Computed values

Calculations on CdIn<sub>2</sub>SnO<sub>6</sub> (#148) with PBEsol (remark: doubtful) yield a mean electronic dielectric constant ε<sub>∞</sub> of 4.921 and a directionally averaged long-wavelength refractive index of 2.218. With r²SCAN, we obtain for Cs4H4TeSSe2 (Cm) a mean electronic dielectric constant ε<sub>∞</sub> of 2.868 and a directionally averaged long-wavelength refractive index of 1.694. With LDA, we obtain for orthorhombic potassium cyanide (#59) a mean electronic dielectric constant ε<sub>∞</sub> of 2.112 and a directionally averaged long-wavelength refractive index of 1.453. When KCN (Fm-3m) is measured, the refractive index is 1.41 (single crystal, at 589 nm, 298 K). Calculations on ZnScGaSeS<sub>2</sub>Te (#1) with r²SCAN yield a mean electronic dielectric constant ε<sub>∞</sub> of 6.214 and a directionally averaged long-wavelength refractive index of 2.493. With BLYP, we obtain for MgZnTe2 (P-4m2) a mean electronic dielectric constant ε<sub>∞</sub> of 6.860, a directionally averaged long-wavelength refractive index of 2.619 and a refractive index difference n<sub>e</sub> − n<sub>o</sub> of -0.064. Calculations on CuMg<sub>2</sub>AlTe<sub>4</sub> (#121) with PBEsol yield a mean electronic dielectric constant ε<sub>∞</sub> of 7.571 and a directionally averaged long-wavelength refractive index of 2.752. Calculations on GaSbTeO<sub>6</sub> (#149) with PBEsol (remark: doubtful) yield a mean electronic dielectric constant ε<sub>∞</sub> of 5.067 and a directionally averaged long-wavelength refractive index of 2.251. With r²SCAN, we obtain for strontium hexafluorozirconate (#67) a mean electronic dielectric constant ε<sub>∞</sub> of 2.393 and a directionally averaged long-wavelength refractive index of 1.547. Calculations on MgHfF<sub>6</sub> (#12) with r²SCAN (remark: doubtful: the cell's symmetry or starting geometry may have kept it from a lower structure) yield a mean electronic dielectric constant ε<sub>∞</sub> of 1.931. With PBEsol, we obtain for Cs<sub>3</sub>Ta<sub>2</sub>BiO<sub>9</sub> (#164) (remark: doubtful) a mean electronic dielectric constant ε<sub>∞</sub> of 8.110 and a directionally averaged long-wavelength refractive index of 2.848. With r2SCAN+D3(BJ), we obtain for Ca<sub>2</sub>AlTaO<sub>6</sub> (#225) a mean electronic dielectric constant ε<sub>∞</sub> of 4.026, a directionally averaged long-wavelength refractive index of 2.006 and a refractive index difference n<sub>e</sub> − n<sub>o</sub> of 0.000. Calculations on AgIrS<sub>2</sub> (#164) with r2SCAN+D3(BJ)-ATM (remark: doubtful) yield a mean electronic dielectric constant ε<sub>∞</sub> of 14.75 and a directionally averaged long-wavelength refractive index of 3.840. With PBEsol, we obtain for Na2AlGaSe4 (I-4) a mean electronic dielectric constant ε<sub>∞</sub> of 5.261, a directionally averaged long-wavelength refractive index of 2.294 and a refractive index difference n<sub>e</sub> − n<sub>o</sub> of 0.001. Calculations on CuCdAlS<sub>3</sub> (#8) with PBEsol (remark: doubtful) yield a mean electronic dielectric constant ε<sub>∞</sub> of 7.116, an orientation-averaged phonon thermal conductivity at 300 K of 6.947 W m-1 K-1, a direction-averaged lattice contribution to the thermal conductivity at 300 K with every element isotopically pure of 7.045 W m-1 K-1 and a directionally averaged long-wavelength refractive index of 2.667. Calculations on LiZrRuBi (#216) with PBEsol (remark: doubtful) yield a mean electronic dielectric constant ε<sub>∞</sub> of 20.54 and a directionally averaged long-wavelength refractive index of 4.532. Calculations on Li2PbGeS4 (I-42m) (+2.4% uniaxial strain along [001]) with HLE16 yield a mean electronic dielectric constant ε<sub>∞</sub> of 5.543, a directionally averaged long-wavelength refractive index of 2.354 and a refractive index difference n<sub>e</sub> − n<sub>o</sub> of -0.027. With r2SCAN+D4, we obtain for Cd<sub>3</sub>Al<sub>2</sub>Te<sub>6</sub> (#146) a mean electronic dielectric constant ε<sub>∞</sub> of 6.869 and a directionally averaged long-wavelength refractive index of 2.621. With r²SCAN, we obtain for La<sub>2</sub>S<sub>2</sub>Te (#71) a mean electronic dielectric constant ε<sub>∞</sub> of 5.523 and a directionally averaged long-wavelength refractive index of 2.350. Calculations on CaGa<sub>2</sub>TiO<sub>6</sub> (#146) with r2SCAN+D3(BJ)-ATM yield a mean electronic dielectric constant ε<sub>∞</sub> of 4.500, a directionally averaged long-wavelength refractive index of 2.121 and a refractive index difference n<sub>e</sub> − n<sub>o</sub> of -0.077. Calculations on SrCu<sub>2</sub>O<sub>4</sub> (#53) with PBEsol (remark: doubtful) yield a mean electronic dielectric constant ε<sub>∞</sub> of 7.178, an orientation-averaged phonon thermal conductivity at 300 K of 8.412 W m-1 K-1, a direction-averaged lattice contribution to the thermal conductivity at 300 K with every element isotopically pure of 8.464 W m-1 K-1 and a directionally averaged long-wavelength refractive index of 2.679. With PBEsol, we obtain for YLu<sub>2</sub>TaO<sub>7</sub> (#63) a mean electronic dielectric constant ε<sub>∞</sub> of 4.755 and a directionally averaged long-wavelength refractive index of 2.180. With r2SCAN+D3(BJ), we obtain for zinc-blende ZnSe (F-43m) a mean electronic dielectric constant ε<sub>∞</sub> of 6.394, a directionally averaged long-wavelength refractive index of 2.529 and a refractive index difference n<sub>e</sub> − n<sub>o</sub> of 0.000. In the lab, ZnSe (F-43m) shows an electronic permittivity of 5.9 and a refractive index of 2.62 (average index). With AK13, we obtain for aluminium antimonate (#13) a mean electronic dielectric constant ε<sub>∞</sub> of 3.582 and a directionally averaged long-wavelength refractive index of 1.893. With EV93, we obtain for Ruddlesden-Popper Ba<sub>2</sub>ZrO<sub>4</sub> a mean electronic dielectric constant ε<sub>∞</sub> of 4.347, a directionally averaged long-wavelength refractive index of 2.085 and a refractive index difference n<sub>e</sub> − n<sub>o</sub> of 0.036.